DFT results

compound, symmetry, case, theory, remark, result, observed
Nb4WCN4, "P3m1, #156", "neutral O at an interstitial site, calculated in a cell of 40 atoms", r2SCAN+rVV10, -, density of states within about 0.4 eV of the Fermi energy 0.212 states/eV per atom, -
Bi2Te2Se, "R-3m, #166", "nanosheet, 1-layer-thick film", r2SCAN+D3(BJ), -, theoretical smallest direct gap 1.487 eV, "bulk Bi2Te2Se (kawazulite, rhombohedral tetradymite-type, R-3m): band gap = 0.3 eV (single crystal, 295 K, infrared reflectance with Kramers-Kronig analysis)"
Ga3Al2As4Sb, R3m, "(11-20) surface, 4.1 Å film", PBEsol, -, VBM depth below vacuum 5.3 eV, -
Ba2ZrTiO6, Fm-3m, "N substituting for O, 1 in 24", r2SCAN, -, length of lattice vector a 8.206 angstrom; average nearest-neighbor distance at the 2-coordinate dopant site 2.079 angstrom; change in average atomic volume 0.557 %, -
(001)-oriented FeSi-type RuSi surface, -, d_slab = 11.8 Å, HSE06, -, E_vac − EF 4.7 eV, -
MnP-type PtGe, Pnma, "(100) surface, 5.7 Å film", PET-MAD-S 1.6 (machine-learned potential), -, surface energy 1.3 J/m2, -
Ga2InAsSb2, I-4m2, "(100) surface, 11.0 Å film", PBEsol, -, surface energy 0.3 J/m2, -
(0001)-oriented SrCd2As2 surface, "P-3m1, #164", d_slab = 14.7 Å, HSEsol, -, VBM depth below vacuum 4.6 eV, -
GeSb2Te4, -, "Bi replacing Sb (site 1 of 2) in a sheet, sublattice concentration 1/8", PBEsol, doubtful, electron affinity χ 4.2 eV, -
(11-20)-oriented AlTaCSi surface, "R3m, #160", d_slab = 6.1 Å, r2SCAN, -, density of states within about 0.2 eV of the Fermi energy 0.404 states/eV per atom, -
InSbSe3, "R3m, #160", -, PBE+D3(BJ), -, ΔHf -0.4 eV atom⁻¹, -
Sb3Ga3Se6Te2S, -, sheet, PBEsol, doubtful: the cell and its end members may not have kept one structure, mixing energy relative to isostructural SbGaSe2Te and SbGaSe2S sheets -3.514 meV/atom, -
YSc2N3, "P4/mmm, #123", "neutral vacancy on the N sublattice (next to 6 Sc), 48-atom supercell, referenced to the pure elements", r2SCAN+rVV10, doubtful: it includes the strain energy of another functional's geometry, formation energy E_f 4.1 eV, -
(110)-oriented TiSnS4 surface, "Imma, #74", d_slab = 7.6 Å, PBE, -, surface energy 0.3 J/m2, -
GaGeTe, R-3m, -, LDA, -, volume 27 A^3/atom, -
Mn9InGa2, "P-62m, #189", -, r2SCAN, -, density of states within about 0.4 eV of the Fermi energy 1.030 states/eV per atom; spin polarization near EF 26.45 %; maximum local spin moment 2.985 μ_B, -